1. cubic NiSe2: PBE0 calculated minimum direct band gap 2.61 eV
2. monoclinic KZn4(BO3)3 (P2/c), on the r2SCAN structure: B3LYP calculated minimum direct band gap 5.09 eV
3. huntite-type GdFe3(BO3)4: DFT (PBEsol) calculated minimum direct band gap 0.98 eV
4. β-AgI (P63mc): hybrid DFT (HSE06) calculated minimum direct band gap 2.52 eV [expt.: band gap = 2.8 eV (wurtzite, 300 K)]
5. rhombohedral LiNO3 (R-3c): revPBE calculated minimum direct band gap 3.44 eV
6. zircon-type LuVO4 (I41/amd): PBE+U calculated minimum direct band gap 2.96 eV [expt.: optical gap = 3.76 eV (at an unstated temperature, by optical absorption, on a single crystal)]
7. CaO: revPBE+D3 calculated minimum direct band gap 4.10 eV [expt.: smallest direct gap = 6.88 eV (NaCl structure, 2 K, at X)]
8. NaInSe2 (R-3m), on the r2SCAN structure: r2SCAN0 calculated minimum direct band gap 3.06 eV
9. orthorhombic Cs2ZnSn3Se8 (P212121), on the r2SCAN+rVV10 structure: mTASK calculated minimum direct band gap 2.29 eV [expt.: band gap = 2.12 eV (orthorhombic)]
10. tetragonal CuFeSe2 (P-42m), on the r2SCAN structure: HISS calculated minimum direct band gap 1.83 eV
11. Ba2GdInTe5 (Cmc21): vdW-DF2 calculated minimum direct band gap 0.45 eV
12. rhombohedral B4C, on the r2SCAN structure: an optimally tuned hybrid calculated minimum direct band gap 2.75 eV [expt.: band gap = 2.09 eV (optical measurements)]
13. monoclinic Ba2ZnSi2O7 (C2/c): r2SCAN+D4 calculated minimum direct band gap 4.95 eV
14. wolframite-type InTaO4: B3LYP calculated minimum direct band gap 5.66 eV
15. rhombohedral Bi2Te3, on the r2SCAN+rVV10 structure: G0W0@PBE calculated minimum direct band gap 0.79 eV [expt.: smallest direct gap = 0.18 eV]
16. alpha-Na3SbS4: HSE06+D3 calculated minimum direct band gap 3.15 eV
17. BaTi5O11 (P21/c): B3LYP calculated minimum direct band gap 4.62 eV
18. c-BP, on the r2SCAN structure: QSGW calculated minimum direct band gap 4.81 eV [expt.: BP (F-43m): smallest direct gap = 4.25 eV (film, photo- and electroreflectance)]
19. monoclinic Na2CdSnS4 (C2), on the r2SCAN+rVV10 structure: G0W0@HSE06 calculated minimum direct band gap 3.82 eV
20. L21 Ru2TiGe: hybrid DFT (HSE06) calculated minimum direct band gap 0.93 eV
21. monoclinic FePS3 (C2/m), on the r2SCAN+rVV10 structure: hybrid DFT (HSE06) calculated minimum direct band gap 2.71 eV
22. vacancy-ordered double perovskite Cs2TeBr6, on the r2SCAN+rVV10 structure: mTASK calculated minimum direct band gap 3.03 eV
23. hexagonal K3SmGa3B12S12I (P6322): rVV10 (remark: 4f levels left out) calculated minimum direct band gap 2.41 eV [expt.: optical gap = 2.35 eV (diffuse reflectance)]
24. Mn2Al3Si3O11(OH)3 (P21/m): optB86b-vdW calculated minimum direct band gap 2.34 eV
25. orthorhombic Sr2(VO)3(SeO3)5 (Pnma): hybrid DFT (HSE06) calculated minimum direct band gap 4.07 eV
26. tetragonal FeGa3 (P42/mnm): MS2 calculated minimum direct band gap 0.92 eV
27. 1T-ZrSe2 (P-3m1), on the r2SCAN+rVV10 structure: B3LYP (remark: it relaxed far from the starting structure) calculated minimum direct band gap 2.16 eV [expt.: smallest direct gap = 1.61 eV]
28. orthorhombic K2CuNbS4 (Fddd): RPBE calculated minimum direct band gap 2.16 eV
29. BiCdO2Cl (P21/m), on the r2SCAN+rVV10 structure: DD-r2SCANH with spin-orbit coupling calculated minimum direct band gap 5.03 eV
30. chalcopyrite LiGaTe2: BEEF-vdW calculated minimum direct band gap 1.53 eV [expt.: band gap = 2.41 eV]
31. marcasite-type RuP2 (Pnnm), on the r2SCAN structure: G0W0@PBE calculated minimum direct band gap 1.30 eV
32. Ga2Sn2S5 (Pna21): HSEsol calculated minimum direct band gap 2.19 eV